Within AK13, Zr2SnS6 (P-3m1) (under biaxial strain of -2.4% in the (0001) plane) is found to have a hole conductivity effective mass (directional harmonic mean) of 0.527 mₑ.
KAg2PCl6 (R3) (under biaxial strain of +1% in the (0001) plane) was studied in vdW-DF2 (remark: doubtful), where its hole conductivity effective mass (directional harmonic mean) equals 2.023 mₑ.
Within PBEsol, LuBiK2F8 (P4/mmm) is found to have a hole conductivity effective mass (directional harmonic mean) of 2.563 mₑ.
Within r²SCAN, ordered Sn0.5Si0.5O2 (P321) is found to have a hole conductivity effective mass (directional harmonic mean) of 1.315 mₑ and an E − E(P63 ordering) of 4.120 meV/atom.
SiCl2F3I (Cmce) (at 0.5 gigapascals) was studied in r2SCAN+D3(BJ), where its hole conductivity effective mass (directional harmonic mean) equals 1.298 mₑ.
MgZn3O4 (Pmc21) (+4.5% shear strain between [010] and [001]) was studied in LDA, where its hole conductivity effective mass (directional harmonic mean) equals 0.771 mₑ.
Within vdW-DF-C09, NaAl2S3I (Cm) (lattice parameters set to AgAl2S3I values) (remark: doubtful) is found to have a hole conductivity effective mass (directional harmonic mean) of 0.762 mₑ.
Within GLLB-SC, SnSeO (P3_1) is found to have a hole conductivity effective mass (directional harmonic mean) of 1.449 mₑ.
Within r2SCAN+D3(BJ), TlInCl6 (C2) (under biaxial strain of -3.6% in the (001) plane) (remark: doubtful) is found to have a hole conductivity effective mass (directional harmonic mean) of 2.235 mₑ.
C2N2Se (Cmce) was studied in mTASK, where its hole conductivity effective mass (directional harmonic mean) equals 1.903 mₑ.
ordered Rb0.5Na0.5PbSb0.25As0.75 (Cm) (under biaxial strain of +2% in the (001) plane) was studied in r²SCAN, where its hole conductivity effective mass (directional harmonic mean) equals 0.409 mₑ, its E_strain equals 3.592 meV/atom and its half-trace of the in-plane stress tensor (compression negative) equals 0.832 GPa.
RaMgSbH (P3m1) was studied in SCAN+rVV10, where its hole conductivity effective mass (directional harmonic mean) equals 0.467 mₑ.
SnSe (I4/m) (under biaxial strain of -0.8% in the (001) plane) was studied in r²SCAN, where its hole conductivity effective mass (directional harmonic mean) equals 0.919 mₑ. In experiments on unstrained SnSe (orthorhombic Pnma (layered, black-phosphorus-like)), the hole mass is 0.2 m_e (Shubnikov-de Haas oscillations).
Within rVV10, C6H2F4O2 (P2_1/c) (remark: doubtful) is found to have a hole conductivity effective mass (directional harmonic mean) of 8.133 mₑ.
C8H6N2O2Se4 (P-1) (+1.6% biaxial strain in the (100) plane) was studied in r2SCAN+D3(BJ), where its hole conductivity effective mass (directional harmonic mean) equals 0.529 mₑ, its E_strain equals 0.248 meV/atom and its half-trace of the in-plane stress tensor (compression negative) equals 0.142 GPa.
Within r²SCAN, ordered In0.25Al0.75Sb0.25As0.75 (P3m1) (under biaxial strain of -1% in the (0001) plane) is found to have a hole conductivity effective mass (directional harmonic mean) of 0.253 mₑ, an E_strain of 2.406 meV/atom and a half-trace of the in-plane stress tensor (compression negative) of -1.501 GPa.
Within r²SCAN, argyrodite Li6PO5Br (under biaxial strain of +1.5% in the (001) plane) (remark: doubtful) is found to have a hole conductivity effective mass (directional harmonic mean) of 2.779 mₑ.
PbZn2Se2Te (P3m1) was studied in r²SCAN, where its hole conductivity effective mass (directional harmonic mean) equals 0.473 mₑ.
Within LDA, an atomically thin sheet of Sn3TeSeS4 (remark: doubtful) is found to have a hole conductivity effective mass (directional harmonic mean) of 0.475 mₑ.
Within PBEsol, ordered PbMgS0.5Se1.5 (P3m1) is found to have a hole conductivity effective mass (directional harmonic mean) of 0.567 mₑ.
Ba2Al2O5 (P4/mmm) (lattice parameters set to Ba2Sc2O5 values) was studied in r²SCAN (remark: doubtful), where its hole conductivity effective mass (directional harmonic mean) equals 1.121 mₑ.
KHCl2 (I4/mcm) was studied in mBJ (remark: doubtful), where its hole conductivity effective mass (directional harmonic mean) equals 1.871 mₑ.
Ga3Al3Sb2PAs3 (Cm) (ε_[100] = -3%, uniaxial) was studied in optB88-vdW, where its hole conductivity effective mass (directional harmonic mean) equals 0.159 mₑ.
Within WC, Zn2MoO4 (C2/c) (remark: doubtful: the cell may not be fully relaxed) is found to have a hole conductivity effective mass (directional harmonic mean) of 0.313 mₑ.
Within OFR2, CuIn5S4Se4 (P-42m) (remark: doubtful) is found to have a hole conductivity effective mass (directional harmonic mean) of 0.443 mₑ.
SrSc2O4 (C2/m) was studied in r2SCAN+D3(BJ) (remark: doubtful), where its hole conductivity effective mass (directional harmonic mean) equals 3.094 mₑ.
Rb2AgCuTe2 (P-6m2) (lattice parameters set to K2AgCuTe2 values) was studied in mBEEF, where its hole conductivity effective mass (directional harmonic mean) equals 0.185 mₑ.
monoclinic Ga2S3 (Cc) (under +1.12% shear between [001] and [010]) was studied in r²SCAN (remark: doubtful), where its hole conductivity effective mass (directional harmonic mean) equals 0.882 mₑ.
ordered Si0.75Ge0.25S2 (I-42m) was studied in r2SCAN+rVV10, where its hole conductivity effective mass (directional harmonic mean) equals 0.909 mₑ.
InGaO3 (Cmc2_1) (under biaxial strain of +1% in the (010) plane) was studied in r2SCAN+D3(BJ), where its hole conductivity effective mass (directional harmonic mean) equals 1.478 mₑ, its E_strain equals 1.807 meV/atom and its half-trace of the in-plane stress tensor (compression negative) equals 2.500 GPa.
YAuOS (Cmme) was studied in PBEsol (remark: doubtful), where its hole conductivity effective mass (directional harmonic mean) equals 0.287 mₑ.
Within PBEsol+D3, chalcopyrite MgGeP2 is found to have a hole conductivity effective mass (directional harmonic mean) of 0.276 mₑ.